Simulation summary

Compound; Symmetry; Theory; Remark; Result; measured
CuHg2InSe4 (copper mercury indium selenide); Cm, No. 8; HSE06; -; "calculated least direct gap 0.24 eV; density 6.85 g/cm³; energy above competing phases 24 meV/atom"; -
Li2CdTiO4 (lithium cadmium titanium oxide); I-42m, No. 121; HSEsol; -; "calculated least direct gap 5.38 eV; calculated band gap with spin-orbit coupling 4.54 eV; density 4.26 g/cm³; energy above competing phases 64 meV/atom"; -
zinc orthostannate; R-3, No. 148; HSE06; -; calculated least direct gap 2.86 eV; -
CN2OSr2; C2/c, No. 15; HSE06; -; calculated least direct gap 4.83 eV; -
S3TeTl2; Pnma, No. 62; HSE06; -; "calculated least direct gap 2.02 eV; calculated band gap with spin-orbit coupling 1.75 eV"; smallest direct gap = 1.61 eV (UV/Vis/NIR absorption)
lead sesquioxide; P21/c, No. 14; HSE06; -; "calculated least direct gap 2.27 eV; density 9.84 g/cm³; energy above competing phases 28 meV/atom"; density = 9.95 g/cm³ (monoclinic)
BiGeTe3; P-31m, No. 162; HSE06; -; calculated least direct gap 0.76 eV; -
Ca3MoO6 (calcium molybdenum oxide); Cmc21, No. 36; HSE06; -; "calculated least direct gap 2.88 eV; calculated band gap with spin-orbit coupling 2.83 eV"; -
diphosphorus trisulfide; P21/c, No. 14; HSE06+D3; -; "calculated least direct gap 3.13 eV; density 2.50 g/cm³; energy above competing phases 18 meV/atom"; -
GeAs2Se4; R-3m; HSE06+D3; -; "calculated least direct gap 0.71 eV; density 5.93 g/cm³; energy above competing phases 56 meV/atom"; -
HgMoO4; C2/c; HSE06; -; "calculated least direct gap 3.84 eV; calculated band gap with spin-orbit coupling 3.53 eV"; -
orthorhombic Sr2Si; Pnma; r2SCAN; -; calculated least direct gap 0.62 eV; -
Ba4Pt3O9 (barium platinum oxide); P1, No. 1; r2SCAN0; -; "calculated least direct gap 4.69 eV; density 8.49 g/cm³; energy above competing phases -28 meV/atom"; -
Ba3Sc2O6 (barium scandium oxide); I4/mmm, No. 139; HSE06; -; calculated least direct gap 3.42 eV; -
TbCuO2; R-3m; HSE06; 4f levels left out; "calculated least direct gap 3.96 eV; calculated band gap with spin-orbit coupling 3.84 eV"; -
RbCu2VS4 (rubidium copper vanadium sulfide); Ama2, No. 40; HSE06; -; calculated least direct gap 2.23 eV; band gap = 1.45 eV (optical measurement)
SnIrTe (tin iridium telluride); P21/c, No. 14; r2SCAN+rVV10; -; calculated least direct gap 0.94 eV; -
Ta2Pd3Se8 (tantalum palladium selenide); Pbam, No. 55; HSE06; -; calculated least direct gap 1.21 eV; -
Dy3SbO3; C2/m; HSE06; 4f levels left out; calculated least direct gap 1.46 eV; -
In2SnTe; I-42d; HSE06; -; calculated least direct gap 0.23 eV; -
Ca4Bi2O; I4/mmm; HSE06; -; "calculated least direct gap 1.76 eV; density 5.31 g/cm³; energy above competing phases -53 meV/atom"; -
K4Hf5O12 (potassium hafnium oxide); P-3m1, No. 164; HSE06; -; "calculated least direct gap 4.79 eV; density 6.82 g/cm³; energy above competing phases -15 meV/atom"; -
strontium aluminate; C2, No. 5; HSE06; -; "calculated least direct gap 6.12 eV; calculated band gap with spin-orbit coupling 5.97 eV"; SrAl2O4 (P21): band gap = 6.5 eV
InGaS3 (indium gallium sulfide); P61, No. 169; HSE06; -; calculated least direct gap 3.21 eV; band gap = 2.73 eV (imaging spectroscopic ellipsometry)
Na2ZrS3 (sodium zirconium sulfide); C2/m, No. 12; HSE06; -; calculated least direct gap 2.83 eV; -
YWN2 (yttrium tungsten nitride); P-1, No. 2; HSE06; -; calculated least direct gap 0.80 eV; -
K3NaMo2O8 (potassium sodium molybdenum oxide); C2/c, No. 15; HSE06; -; calculated least direct gap 5.96 eV; -
CuPN2; I-42d; r2SCANh; -; "calculated least direct gap 3.31 eV; density 5.34 g/cm³; energy above competing phases -18 meV/atom"; -
LaTa3O9; P21/m; HSE06; -; "calculated least direct gap 5.30 eV; density 7.12 g/cm³; energy above competing phases 152 meV/atom"; -
LN-type zinc metastannate; -; HSE06; -; "calculated least direct gap 3.20 eV; density 6.87 g/cm³; energy above competing phases 42 meV/atom"; band gap = 3.4 eV
defect chalcopyrite zinc indium telluride; -; r2SCAN; -; calculated least direct gap 1.36 eV; smallest direct gap = 1.87 eV (reflectivity)
LiPmTe2 (lithium promethium telluride); P3m1, No. 156; HSE06; 4f levels left out; "calculated least direct gap 2.69 eV; calculated band gap with spin-orbit coupling 1.69 eV"; -